Q: What does r2SCAN+rVV10 give for cyanospinel K₂Cd(CN)₄?
A: The cell volume per atom is 23.6 Å3/atom.
When it is measured, the volume is 24.06 Å³/atom (diffraction).

Q: What does revPBE give for Ni₂MnGa [Fm-3m, No. 225]?
A: The cell volume per atom is 12.5 Å3/atom.

Q: What does AM05 give for PrAs [Fm-3m]?
A: The cell volume per atom is 27.1 Å3/atom.
In experiments on it, the volume is 26.96 Å³/atom (diffraction).

Q: What does DFT (LDA) give for Cs₂Ba₃(P₂O₇)₂ [P2₁2₁2₁, No. 19]?
A: The cell volume per atom is 16.6 Å3/atom.
In the lab, Cs2Ba3(P2O7)2 (P212121) shows a volume of 17.60 Å³/atom (296 K, diffraction).

Q: What does RPBE give for Bi₄Ge₃O₁₂ [I-43d, No. 220]?
A: The cell volume per atom is 17.1 Å3/atom.
When Bi4Ge3O12 (I-43d) is measured, the volume is 15.34 Å³/atom (diffraction).

Q: What does vdW-DF-cx give for Li₂PbGeS₄ [I-42m, No. 121]?
A: The cell volume per atom is 20.5 Å3/atom.

Task: estimate the DFT-PBEsol result for AlB2-type CrB₂.
Answer: cell volume per atom 7.4 Å3/atom
In the lab, it shows a volume of 7.82 Å³/atom (diffraction).

Q: What does revPBE give for antigorite m = 17 (Mg₄₈Si₃₄O₈₅(OH)₆₂)?
A: The cell volume per atom is 10.9 Å3/atom.

Q: What does AM05 give for CaCu5-type LaNi₅?
A: The cell volume per atom is 13.6 Å3/atom.
When it is measured, the volume is 14.42 Å³/atom (diffraction).

Task: estimate the B3LYP result for pyrope (Mg₃Al₂Si₃O₁₂).
Answer: cell volume per atom 9.6 Å3/atom
When it is measured, the volume is 9.39 Å³/atom (diffraction).

Task: estimate the HSE06+D3 result for calcium ferrite-type SrIn₂O₄.
Answer: cell volume per atom 12.9 Å3/atom
Measurements on it find a volume of 13.10 Å³/atom (diffraction).

Task: estimate the r2SCAN0 result for Sr(OH)₂ [Pnma, No. 62].
Answer: cell volume per atom 11.5 Å3/atom

Task: estimate the BLYP result for perovskite BaZrS₃.
Answer: cell volume per atom 26.5 Å3/atom

Task: estimate the RPBE result for Dy3Ga5O12 [Ia-3d].
Answer: cell volume per atom 12.3 Å3/atom
When it is measured, the volume is 11.65 Å³/atom (300 K, diffraction).

Task: estimate the revPBE result for zircon-type ScPO4 [I41/amd].
Answer: cell volume per atom 11.1 Å3/atom
As measured, it has a volume of 10.43 Å³/atom (diffraction).

Task: estimate the DFT-PBEsol result for Pb₄(BO₃)₂(SO₄) [P2₁/c, No. 14].
Answer: cell volume per atom 14.6 Å3/atom
Experiment gives it a volume of 14.55 Å³/atom (294 K, diffraction).

Q: What does optB86b-vdW give for pyrite-type NiS₂ [Pa-3, No. 205]?
A: The cell volume per atom is 14.7 Å3/atom.
Experiment gives it a volume of 15.24 Å³/atom (135 K, diffraction).

Q: What does DFT-HSE06 give for B2 ScAl [Pm-3m, No. 221]?
A: The cell volume per atom is 19.1 Å3/atom.

Task: estimate the r2SCAN0 result for Nd₃Ni₁₃B₂ [P6/mmm, No. 191].
Answer: cell volume per atom 13.4 Å3/atom
As measured, it has a volume of 13.14 Å³/atom (diffraction).

Task: estimate the DFT-PBEsol result for CeN [Fm-3m, No. 225].
Answer: cell volume per atom 15.5 Å3/atom
Experimentally, it has a volume of 15.73 Å³/atom (diffraction).

Task: estimate the RPBE result for FeTe₂O₅Br [P2₁/c, No. 14] (remark: it relaxed far from the starting structure).
Answer: cell volume per atom 26.7 Å3/atom
Measurements on FeTe2O5Br (P21/c) find a volume of 16.67 Å³/atom (291 K, diffraction).

Q: What does BEEF-vdW give for B1 LaP?
A: The cell volume per atom is 27.9 Å3/atom.
As measured, it has a volume of 27.34 Å³/atom (diffraction).

Task: estimate the rVV10 result for AsSeI [P2₁/c, No. 14].
Answer: cell volume per atom 31.3 Å3/atom
Experimentally, it has a volume of 30.09 Å³/atom (diffraction).

Task: estimate the DFT-r2SCAN result for CsLu7S11 [Cmce].
Answer: cell volume per atom 25.2 Å3/atom
In the lab, CsLu7S11 (Cmce) shows a volume of 25.13 Å³/atom (293 K, diffraction).

Q: What does DFT-r2SCAN give for SrBi2O6 [P-31m]?
A: The cell volume per atom is 16.0 Å3/atom.
Experiment gives it a volume of 15.77 Å³/atom (diffraction).

Task: estimate the HSEsol result for Ba(IO3)2·H2O [C2/c].
Answer: cell volume per atom 14.4 Å3/atom
In experiments on it, the volume is 14.91 Å³/atom (diffraction).

Task: estimate the r2SCAN+D3 result for YCu2 [Imma].
Answer: cell volume per atom 17.2 Å3/atom
In experiments on it, the volume is 18.07 Å³/atom (diffraction).

Task: estimate the SCAN result for La₄Cu₆MnS₁₀ [P-1, No. 2].
Answer: cell volume per atom 19.3 Å3/atom
In the lab, La4Cu6MnS10 (P-1) shows a volume of 19.36 Å³/atom (diffraction).

Task: estimate the B3LYP result for Li₂Pd₃B [P4₃32, No. 212].
Answer: cell volume per atom 13.5 Å3/atom
When it is measured, the volume is 12.83 Å³/atom (diffraction).

Task: estimate the r2SCAN+D3 result for tetragonal SrC₂.
Answer: cell volume per atom 18.8 Å3/atom
In the lab, it shows a volume of 19.09 Å³/atom (diffraction).

Q: What does r2SCAN0 give for Bi₂Hg₃S₂Cl₈ [C2/m, No. 12]?
A: The cell volume per atom is 27.2 Å3/atom.
As measured, it has a volume of 26.40 Å³/atom (293 K, diffraction).

Task: estimate the RPBE result for CrBr₃ [R-3, No. 148] (remark: it relaxed far from the starting structure).
Answer: cell volume per atom 36.4 Å3/atom
As measured, CrBr3 (R-3) has a volume of 25.74 Å³/atom (diffraction).